First-principles data

## SnSi4C3Ge2 (R3m)
GFN1-xTB (tight binding) results
density of electronic states g(E) within roughly 0.2 eV on either side of the Fermi level: 0.108 states/eV per atom

## hexagonal diamond Si (P63/mmc), -1.5% biaxial strain in the (0001) plane
GGA-PBEsol results
remark: without LO-TO splitting
ω_max(Γ): 517 cm^-1
observed: unstrained Si (4-layer polytype, P63/mmc): highest zone-centre phonon = 516 cm⁻¹ (powder, Raman at room temperature)

## Zr2CSn MAX phase (P63/mmc), +1.5% biaxial strain in the (0001) plane
r²SCAN results
lattice constant a: 3.430 Å
c-axis lattice parameter: 14.49 Å
density: 7.044 g/cm³
⟨d_NN⟩: 2.525 Å
distance from carbon to the closest atom in its first coordination shell: 2.332 Å
longest C bond length in the first coordination shell: 2.332 Å
observed: unstrained Zr2CSn (211 MAX phase, P63/mmc): a = 3.358, c = 14.57 Å; unstrained Zr2CSn (P63/mmc): density = 7.2 g/cm³ (theoretical density from lattice parameters)

## trigonal NiP2O6 (nickel metaphosphate) (P-31m)
GGA-PBEsol results
remark: not the ground state
K_0: 208 GPa

## monoclinic YScSi2O7 (C2), ε = +2% along [100], all other strain components zero
PET-MAD-S 1.6 (machine-learned potential) results
total energy per atom referenced to zero strain: 4.576 meV atom⁻¹
σ_uniaxial (tensile > 0): 5.918 GPa

## monoclinic Li2MnO3, 12 GPa
DFT-LDA results
total magnetic moment per atom: 0.0 Bohr magnetons per atom

## orthorhombic ordered ZnS0.5Se0.5 (Ima2)
MACE-MPA-0 (machine-learned potential) results
formation energy: -0.8 eV/atom

## tetragonal ordered Sr0.5Ca0.5RuO3 (I-42m), ε_biax = -0.8% in the (001) plane
MACE-MPA-0 (machine-learned potential) results
atomic volume: 12 Å3/atom

## Cu2InScO4 (P2/m)
GGA-PBEsol results
electron effective mass: 0.65 m0

## CuPt-ordered GaP0.5As0.5
PET-MAD-S 1.6 (machine-learned potential) results
K_0: 70 GPa

## rhombohedral ordered Mg0.2Cd0.2Zn0.6S (R3m)
GGA-PBE results
formation energy: -0.9 eV/atom

## rhombohedral ordered Cd0.5Zn0.5SnO3 (R3)
DFT-LDA results
remark: doubtful: it includes the strain energy of another functional's geometry
formation energy: -1.6 eV/atom

## trigonal InBSbAs (P3m1)
GGA-PBEsol results
density of electronic states g(E) within roughly 0.2 eV on either side of the Fermi level: 0.407 states/eV per atom
mean Fermi speed: 7.550 10⁵ m/s

## rhombohedral MoSTe (R3m), ε = +2% along [1-100], all other strain components zero
r2SCAN+D3(BJ) results
⟨d_NN⟩: 2.522 Å
distance from tellurium to the closest atom in its first coordination shell: 2.709 Å
longest Te bond length in the first coordination shell: 2.721 Å

## Cu (copper)
GGA-PBE results
K_0: 134 GPa
observed: bulk modulus = 140 GPa (fcc)

## hexagonal SbB3N4 (P-6m2)
rVV10 results
atomic volume: 12 Å3/atom